TaWMo2Co12 (space group P-6m2), -2% biaxial strain in the (0001) plane
functional: DFT (r2SCAN)
total magnetic moment per atom: 0.43 μB per atom

Fe2Co3Ge (space group P-3m1)
functional: MS2
total magnetic moment per atom: 1.77 μB per atom

MgAg2MnO4 (space group P2/m)
functional: hybrid DFT (HSE06)
total magnetic moment per atom: 0.38 μB per atom

V2Sn3S6Se4 (space group P3m1), +3% uniaxial strain along [11-20], other dimensions held
functional: r²SCAN+D3(BJ)
total magnetic moment per atom: 0.13 μB per atom

2H-VTe2
functional: PBEsol+SOC
total magnetic moment per atom: 0.30 μB per atom

BaCrS2 (space group P4/nmm), +3% biaxial strain in the (001) plane
functional: HSE12s
total magnetic moment per atom: 1.00 μB per atom

MnPd2In (space group Fm-3m), +3% biaxial strain in the (001) plane
functional: DFT (r2SCAN)
total magnetic moment per atom: 1.13 μB per atom

Ti2PtAl3 (space group P63/mmc), +3% biaxial strain in the (0001) plane
functional: MS-B86bl
remark: doubtful
total magnetic moment per atom: 0.45 μB per atom

W2VS5Te (space group P3m1), on the lattice of W2ZrS5Te
functional: rVV10
total magnetic moment per atom: 0.09 μB per atom

CsCrS2O8 (space group P-3)
functional: DD-r²SCANH
total magnetic moment per atom: 0.25 μB per atom
experimental value: saturation moment per atom = 0.25 μB (powder, 1.8 K, magnetisation against field)

NiPd2Fe (space group P4/mmm), -1% biaxial strain in the (001) plane
functional: DFT (r2SCAN)
total magnetic moment per atom: 1.20 μB per atom

CuMnO2 (space group P-1)
functional: DFT (r2SCAN)
total magnetic moment per atom: 0.00 μB per atom

VNbO4 (space group I-4m2)
functional: DFT (LDA)
total magnetic moment per atom: 0.30 μB per atom

Ru6Cd5P (space group Immm)
functional: DFT (r2SCAN)
total magnetic moment per atom: 0.37 μB per atom

NbFeIr2 (space group P4/mmm)
functional: mTASK
total magnetic moment per atom: 0.61 μB per atom

Ru3Rh4Co (space group Amm2)
functional: MS-PBEl
total magnetic moment per atom: 0.25 μB per atom

Cs3OsS4 (space group I4/mmm)
functional: DFT (LDA)
total magnetic moment per atom: 0.00 μB per atom

BaCaMnO4 (space group I4mm)
functional: PBEsol+U
total magnetic moment per atom: 0.00 μB per atom

NiPd5Cd2 (space group I4/mmm)
functional: WC
total magnetic moment per atom: 0.14 μB per atom

KCoBr3 (space group P63/mmc), spins ferromagnetic
functional: DFT (LDA)
total magnetic moment per atom: 0.60 μB per atom

Sr2CrO3H (space group Immm)
functional: rVV10+U
remark: not the ground state
total magnetic moment per atom: 0.43 μB per atom

TiNi7 (space group P-6m2), on the lattice of VNi7
functional: PBEsol+SOC
total magnetic moment per atom: 0.13 μB per atom

FeCo4Ni (space group P6/mmm), on the lattice of FeCo4Pt
functional: HISS
total magnetic moment per atom: 1.92 μB per atom

URhIn (space group P-62m), +1.5% biaxial strain in the (0001) plane
functional: hybrid DFT (HSE06)
total magnetic moment per atom: 0.79 μB per atom